Crystal, Symmetry, System, experiment, Method, Remark, Top optical phonon [cm⁻¹]
ZnGa₂SnAs₄, "I4̄2m, No. 121", -, -, PBEsol, without LO-TO splitting, 253
ordered Ga₀.₆Al₀.₄P, "I4̄m2, No. 119", -, -, PBEsol, without LO-TO splitting, 467
ordered CdS₀.₂₅Se₀.₇₅, "Pmn2₁, No. 31", -, -, r2SCAN, without LO-TO splitting, 265
ordered ZnS₀.₄Se₀.₂Te₀.₄, "Cm, No. 8", "+2% biaxial strain in (001), no Poisson relaxation", -, SevenNet-0 (machine-learned potential), without LO-TO splitting, 246
La₂MnSn, "R3m, No. 160", -, -, PBEsol, not the ground state; without LO-TO splitting, 202
chalcopyrite silver gallium sulfide, -, uniaxial strain ∥ [001]: -0.75%, unstrained AgGaS2 (I-42d): highest zone-centre phonon 368.3 cm⁻¹ (E(TO) mode), HSE06, without LO-TO splitting, 362
TaBS, R-3m, -, -, rVV10, without LO-TO splitting, 666
CsRbS2, Pmc21, -, -, PET-OMAD-S+D3(BJ) (machine-learned potential), without LO-TO splitting, 461